Within r2SCAN, Li2Ni2B (No. 55) is found to have a bulk modulus B_0 of 104 GPa.
Within r2SCAN, VOs (No. 221) is found to have a bulk modulus B_0 of 296 GPa.
Within r2SCAN, CuHf2N3 (No. 166) is found to have a bulk modulus B_0 of 209 GPa.
Sr3Lu4O9 (R3) was studied in r2SCAN, where its bulk modulus B_0 equals 125 GPa.
Within r2SCAN, RbHf7Nb2N10 (No. 166) is found to have a bulk modulus B_0 of 222 GPa.
Within r2SCAN+rVV10, ZnN4H8Cl2 (No. 12) is found to have a bulk modulus B_0 of 33 GPa.
K3BaTa2W2O12 (No. 224) was studied in r2SCAN, where its bulk modulus B_0 equals 212 GPa.
Zr3AsS4 (No. 166) was studied in r2SCAN, where its bulk modulus B_0 equals 32 GPa.
Within r2SCAN, Sc2Ti3C4 (No. 12) is found to have a bulk modulus B_0 of 162 GPa.
Within r2SCAN+D4, Lu3C (No. 164) is found to have a bulk modulus B_0 of 67 GPa.
K3SrCaY3Mn4O16 (No. 11) was studied in r2SCAN, where its bulk modulus B_0 equals 120 GPa.
Within r2SCAN, Rh6ZnAl5 (Immm) is found to have a bulk modulus B_0 of 213 GPa.
Nb2Co12P7 (No. 174) was studied in r2SCAN, where its bulk modulus B_0 equals 241 GPa.
LaZn3Al2 (Cmmm) was studied in r2SCAN, where its bulk modulus B_0 equals 81 GPa.
Bi2In13Se21 (No. 148) was studied in r2SCAN, where its bulk modulus B_0 equals 16 GPa.
Within r2SCAN, PbAl2Si2O8 (P-3) is found to have a bulk modulus B_0 of 102 GPa. Measurements on PbAl2Si2O8 (monoclinic feldspar, C2/c) find a bulk modulus of 76.4 GPa (single crystal, 300 K, single-crystal XRD in diamond-anvil cell).
OsGaAl (No. 43) was studied in r2SCAN, where its bulk modulus B_0 equals 206 GPa.
Within r2SCAN+U, mullite-type Bi2Fe4O9 is found to have a bulk modulus B_0 of 89 GPa. Experimentally, it has a bulk modulus of 74 GPa (X-ray diffraction in a diamond anvil cell).
Within r2SCAN, LiSr5GdMg5O12 (P21) is found to have a bulk modulus B_0 of 106 GPa.
Within r2SCAN, La3NdSi4O5N6 (No. 198) is found to have a bulk modulus B_0 of 129 GPa.
CdCl2 (No. 164) was studied in r2SCAN+rVV10, where its bulk modulus B_0 equals 23 GPa.
Within r2SCAN, Mn2Pd (Immm) is found to have a bulk modulus B_0 of 115 GPa.
RbLa2Te3 (No. 164) was studied in r2SCAN, where its bulk modulus B_0 equals 33 GPa.
Within r2SCAN, IrCu3 (No. 59) is found to have a bulk modulus B_0 of 196 GPa.
Within r2SCAN, CaLa2Ga6 (No. 191) is found to have a bulk modulus B_0 of 66 GPa.
Within r2SCAN, BaSc3HfGeN3 (No. 63) is found to have a bulk modulus B_0 of 69 GPa.
Within r2SCAN+rVV10, KWO3 (No. 201) is found to have a bulk modulus B_0 of 114 GPa.
FePd12Pt3 (No. 229) was studied in r2SCAN, where its bulk modulus B_0 equals 199 GPa.
PbSc4S3 (No. 139) was studied in r2SCAN+rVV10, where its bulk modulus B_0 equals 91 GPa.
Within r2SCAN, hexagonal BiPO4 (No. 152) is found to have a bulk modulus B_0 of 64 GPa. In the lab, BiPO4 (monazite-type monoclinic (phase II), P21/c) shows a bulk modulus of 101 GPa (300 K, high-pressure powder XRD).
Within r2SCAN+rVV10, Al2Ge5O13 (No. 15) is found to have a bulk modulus B_0 of 257 GPa.
Within r2SCAN+rVV10, Sc4TeSe2 (No. 63) is found to have a bulk modulus B_0 of 82 GPa.